{"formula": "LaRu2Sb2", "sg": "No. 139", "xc": "HSEsol", "remark": "without LO-TO splitting", "highest zone-center phonon [cm⁻¹]": 267}
{"formula": "orthorhombic LaYO3", "sg": "Pnma", "case": "at 3 GPa", "xc": "r²SCAN", "remark": "without LO-TO splitting", "highest zone-center phonon [cm⁻¹]": 623}
{"formula": "CaInVF6", "sg": "P312", "xc": "PET-OMat-S (machine-learned potential)", "remark": "without LO-TO splitting", "highest zone-center phonon [cm⁻¹]": 474}
{"formula": "Ca2NiPd", "sg": "No. 225", "case": "lattice parameters set to Ca2PtPd values", "xc": "GGA-PBEsol", "remark": "without LO-TO splitting", "highest zone-center phonon [cm⁻¹]": 217}
{"formula": "ordered W0.5Mo0.5Al", "sg": "No. 47", "xc": "GGA-PBEsol", "remark": "without LO-TO splitting", "highest zone-center phonon [cm⁻¹]": 384}
{"formula": "ordered CdS0.8Te0.2", "sg": "No. 119", "xc": "r²SCAN", "remark": "without LO-TO splitting", "highest zone-center phonon [cm⁻¹]": 276}
{"formula": "CaMgTl2", "sg": "No. 225", "xc": "GGA-PBEsol", "remark": "without LO-TO splitting", "highest zone-center phonon [cm⁻¹]": 163}
{"formula": "ordered GaP0.6As0.4", "sg": "No. 8", "case": "P = 2 GPa", "xc": "r²SCAN", "remark": "without LO-TO splitting", "highest zone-center phonon [cm⁻¹]": 385}
{"formula": "RbKS", "sg": "No. 129", "xc": "r²SCAN", "remark": "without LO-TO splitting", "highest zone-center phonon [cm⁻¹]": 202}
{"formula": "Mg2Pb4TeSSe4", "sg": "C2/m", "xc": "r²SCAN", "remark": "without LO-TO splitting", "highest zone-center phonon [cm⁻¹]": 201}
{"formula": "half-Heusler ZrCoAs", "case": "(001) in-plane biaxial strain of -1.2%", "xc": "PET-OMat-S (machine-learned potential)", "remark": "without LO-TO splitting", "highest zone-center phonon [cm⁻¹]": 255}
{"formula": "rhombohedral perovskite lanthanum aluminate", "case": "(0001) in-plane biaxial strain of -4.5%, no out-of-plane cell relaxation", "xc": "r2SCAN+D3(BJ)-ATM", "remark": "without LO-TO splitting", "highest zone-center phonon [cm⁻¹]": 811}
{"formula": "GdYIr3Ga", "sg": "No. 160", "xc": "GGA-PBEsol", "remark": "without LO-TO splitting", "highest zone-center phonon [cm⁻¹]": 278}
{"formula": "Cs2N3I", "sg": "No. 127", "xc": "SevenNet-l3i5 (machine-learned potential)", "remark": "without LO-TO splitting", "highest zone-center phonon [cm⁻¹]": 2153}
{"formula": "SnPt3Ge2", "sg": "No. 191", "xc": "HSEsol", "remark": "without LO-TO splitting", "highest zone-center phonon [cm⁻¹]": 255}
{"formula": "In2Hf2O7", "sg": "No. 12", "xc": "GGA-PBEsol", "remark": "without LO-TO splitting", "highest zone-center phonon [cm⁻¹]": 910}
{"formula": "La2PtCuC", "sg": "P4/mmm", "xc": "HSE", "remark": "without LO-TO splitting", "highest zone-center phonon [cm⁻¹]": 821}
{"formula": "InAlPBi", "sg": "No. 17", "xc": "GGA-PBEsol", "remark": "without LO-TO splitting", "highest zone-center phonon [cm⁻¹]": 363}
{"formula": "Nb2Cr3Mo", "sg": "No. 166", "case": "(0001) in-plane biaxial strain of +1%, no out-of-plane cell relaxation", "xc": "GGA-PBEsol", "remark": "without LO-TO splitting", "highest zone-center phonon [cm⁻¹]": 388}
{"formula": "Ga2AlPSb2", "sg": "No. 119", "xc": "GGA-PBEsol", "remark": "without LO-TO splitting", "highest zone-center phonon [cm⁻¹]": 353}
{"formula": "Au2ScBO4", "sg": "No. 82", "xc": "SevenNet-0 (machine-learned potential)", "remark": "without LO-TO splitting", "highest zone-center phonon [cm⁻¹]": 847}
{"formula": "ScHf2N3", "sg": "No. 164", "xc": "GGA-PBEsol", "remark": "without LO-TO splitting", "highest zone-center phonon [cm⁻¹]": 541}
{"formula": "HfWS2Te2", "sg": "P-6m2", "xc": "vdW-DF2", "remark": "without LO-TO splitting", "highest zone-center phonon [cm⁻¹]": 352}
{"formula": "Ta4Mo", "sg": "I4/m", "xc": "EAM (force field)", "remark": "without LO-TO splitting", "highest zone-center phonon [cm⁻¹]": 187}
{"formula": "TaW5Mo2", "sg": "No. 139", "xc": "EAM (force field)", "remark": "without LO-TO splitting", "highest zone-center phonon [cm⁻¹]": 265}
{"formula": "LaNi2Si2", "sg": "No. 139", "xc": "GGA-PBEsol", "remark": "without LO-TO splitting", "highest zone-center phonon [cm⁻¹]": 340}
{"formula": "Cs2KZrOH5", "sg": "No. 107", "xc": "GGA-PBEsol", "remark": "without LO-TO splitting", "highest zone-center phonon [cm⁻¹]": 1444}
{"formula": "rock-salt CaO", "sg": "Fm-3m", "case": "+5.4% shear strain between [110] and [001]", "xc": "r2SCAN+D4", "remark": "without LO-TO splitting", "highest zone-center phonon [cm⁻¹]": 289, "experiment": "unstrained CaO (Fm-3m): highest zone-centre phonon = 295 cm⁻¹ (infrared dielectric response)"}
{"formula": "rubidium hexafluorotantalate (RbTaF6)", "sg": "No. 225", "case": "+2% [001] uniaxial strain, lateral dimensions fixed", "xc": "GGA-PBEsol", "remark": "without LO-TO splitting", "highest zone-center phonon [cm⁻¹]": 678}
{"formula": "ordered Cs0.5Rb1.5KAs", "sg": "No. 156", "case": "under uniaxial strain of -2% in the [0001] direction", "xc": "r²SCAN", "remark": "without LO-TO splitting", "highest zone-center phonon [cm⁻¹]": 125}
{"formula": "In3B2As5", "sg": "No. 119", "xc": "PET-MAD-S 1.6 (machine-learned potential)", "remark": "without LO-TO splitting", "highest zone-center phonon [cm⁻¹]": 601}
{"formula": "Ba2PtSi", "sg": "R3m", "xc": "PET-OMAD-S (machine-learned potential)", "remark": "without LO-TO splitting", "highest zone-center phonon [cm⁻¹]": 287}